Computed values

Gd₂S₃ in P-4m2
functional: PBE
V/N: 23.2 Å^3/atom
experiment: Gd2S3 (Pnma): volume 22.06 Å³/atom (293 K, diffraction)

pyrochroite Mn(OH)2 in P-3m1
functional: r2SCAN+rVV10
E_form: -1.42 eV per atom
experiment: formation enthalpy -695 kJ/mol (298 K)

EuPb₃ in Pm-3m
functional: PBE
density: 10.46 g/cm³
signed distance to the hull of all other phases (positive above): -83 meV/atom
E_coh per atom: 3.10 eV per atom
DOS(EF): 0.31 per eV per atom

TiNi₃Si₂ in P6/mmm
functional: r²SCAN
V/N: 12.3 Å^3/atom